First-principles data

ordered Sr0.5Ca0.5O (space group P-3m1) by HSE06 → volume 15.3 Å³ per atom
Sr2MnWO6 (space group P21/c), +2.4% biaxial strain in the (100) plane by CHGNet 0.3.0 (machine-learned potential) (remark: not the ground state) → volume 13.9 Å³ per atom [observed: unstrained Sr2MnWO6 (P21/c): volume = 12.92 Å³/atom (diffraction)]